Cu₅Ni₂ (R-3m, rhombohedral) / optPBE-vdW / cell volume per atom 11.8 Å³/atom
AlNi₄Ca₄ (C2/m, monoclinic), +0.75% biaxial strain in the (010) plane / r2SCAN meta-GGA / cell volume per atom 20.6 Å³/atom
ReNb (Cmmm, orthorhombic) / mBEEF / cell volume per atom 15.6 Å³/atom
Pu₂O₃ (P-3m1, trigonal), +3.6% uniaxial strain along [11-20] / DFT (PBEsol) / cell volume per atom 14.1 Å³/atom [lab value: unstrained Pu2O3 (P-3m1): volume 15.10 Å³/atom (diffraction)]
SnCa₄Te₅ (I4/mmm, tetragonal) / PET-MAD-S 1.6 (machine-learned potential) / cell volume per atom 32.5 Å³/atom
Zr₆TiSc (P-6m2, hexagonal) / BEEF-vdW / cell volume per atom 22.7 Å³/atom
C₂₂H₁₉NOSe (P1, triclinic) / MACE-MPA-0+D3(BJ) (machine-learned potential) / cell volume per atom 10.8 Å³/atom [lab value: volume 10.32 Å³/atom (100 K, diffraction)]
LuSiNO2 (Imma) / MACE-MPA-0 (machine-learned potential) / cell volume per atom 9.5 Å³/atom
WMn₃O₆ (R-3, rhombohedral) / r2SCAN+rVV10 (remark: not the ground state) / cell volume per atom 11.7 Å³/atom [lab value: volume 11.96 Å³/atom (diffraction)]
ordered Cs₁.₅Rb₀.₅S (P-4m2, tetragonal) / r2SCAN meta-GGA / cell volume per atom 43.8 Å³/atom
Ti4Ir2Si3Ge (Amm2) / r2SCAN meta-GGA / cell volume per atom 14.8 Å³/atom
In₄Rh₆TiHf (Amm2, orthorhombic), -2% biaxial strain in the (001) plane / DFT (PBEsol) / cell volume per atom 15.8 Å³/atom
PbIn₂HgI₃Cl (P1, triclinic), P1 order with 40% unlike pairs / r2SCAN meta-GGA / cell volume per atom 37.2 Å³/atom
NiFe₂Si (P4/mmm, tetragonal) / DFT (PBEsol) / cell volume per atom 10.8 Å³/atom
FeMn₂Ge (P4/mmm, tetragonal) / rMS-RPBEl / cell volume per atom 12.0 Å³/atom
Ni₇Co (Fm-3m, cubic), -1.5% biaxial strain in the (001) plane / DFT (PBEsol) / cell volume per atom 10.2 Å³/atom
BiTi₂Sc₂Sb (I4mm, tetragonal) / SevenNet-l3i5 (machine-learned potential) / cell volume per atom 21.7 Å³/atom
cubic ScB₁₂, at 4.5 GPa / MACE-MPA-0 (machine-learned potential) / cell volume per atom 7.7 Å³/atom [lab value: ScB12 (Fm-3m) at ambient pressure: volume 7.80 Å³/atom (diffraction)]
Cu₄AuCa₂As₃ (P-4m2, tetragonal), -1.2% biaxial strain in the (001) plane / PET-OMAD-S (machine-learned potential) / cell volume per atom 17.0 Å³/atom
Pb₃S₂Te (P-3m1, trigonal), P-3m1 order with 33% unlike pairs / MACE-MPA-0 (machine-learned potential) / cell volume per atom 29.9 Å³/atom
A15 Cr₃Ge, -3% biaxial strain in the (111) plane / DFT (PBEsol) / cell volume per atom 11.2 Å³/atom
Zr2CoNiSi2 (C2/m), +1.5% uniaxial strain along [100] / PET-OMat-S (machine-learned potential) / cell volume per atom 15.0 Å³/atom
rutile WO₂ (P4₂/mnm, tetragonal) / OFR2 / cell volume per atom 11.0 Å³/atom [lab value: WO2 (P21/c): volume 11.09 Å³/atom (diffraction)]
LaYO2Te (I4mm), -2.4% biaxial strain in the (001) plane / HSE06 hybrid DFT / cell volume per atom 20.0 Å³/atom
BaSrTiS4 (I4mm) / HSE06 hybrid DFT / cell volume per atom 24.3 Å³/atom
C₁₄H₁₆Ag₂N₆O₈ (P-1, triclinic), at 2 GPa / PET-OMAD-S+D3(BJ) (machine-learned potential) / cell volume per atom 8.7 Å³/atom [lab value: C14H16Ag2N6O8 (P-1) at ambient pressure: volume 9.93 Å³/atom (173 K, diffraction)]
Cd₃Hf₅ (P4/mmm, tetragonal) / PET-OMat-S (machine-learned potential) / cell volume per atom 21.8 Å³/atom
LaCoGe (P4/nmm) / r2SCAN meta-GGA (remark: doubtful: it relaxed to a cell whose proportions differ from the given one's by over 8%) / cell volume per atom 21.1 Å³/atom [lab value: volume 20.60 Å³/atom (diffraction)]
alpha-CF₄ (C2/c, monoclinic) / DFT-LDA / cell volume per atom 11.0 Å³/atom [lab value: volume 13.32 Å³/atom (diffraction)]
Pb₃Al₂La₂Ge (P3m1, trigonal), +1.6% uniaxial strain along [11-20] / DFT (PBEsol) / cell volume per atom 27.6 Å³/atom
Ga₂ZnSe₄ (Fd-3m, cubic) / AM05 / cell volume per atom 21.7 Å³/atom
Cu₂BaO₂ (I4₁/amd, tetragonal), +2% uniaxial strain along [001] / rigid-ion Morse (force field) (remark: doubtful: it relaxed to a cell whose proportions differ from the given one's by over 8%) / cell volume per atom 16.1 Å³/atom [lab value: unstrained Cu2BaO2 (I41/amd): volume 16.48 Å³/atom (diffraction)]